* bcc Ba: revPBE volume 58.2 Å³/atom; vs measured: volume 62.50 Å³/atom (5 K, diffraction)
* RuO2 (P42/mnm), neutral O interstitial, 24-atom cell: PBEsol density of states within about 0.4 eV of the Fermi level 0.625 states/eV per atom
* ZrHfCN (No. 123), neutral H interstitial (H_i), 32-atom supercell, elemental reference states: PET-MAD-S 1.6 (machine-learned potential) formation energy 1.29 eV
* CrMo3N4(11-20) (No. 187), 7.0 Å thick: LDA (remark: doubtful: it includes the strain energy of another functional's geometry) surface energy 2.90 J/m2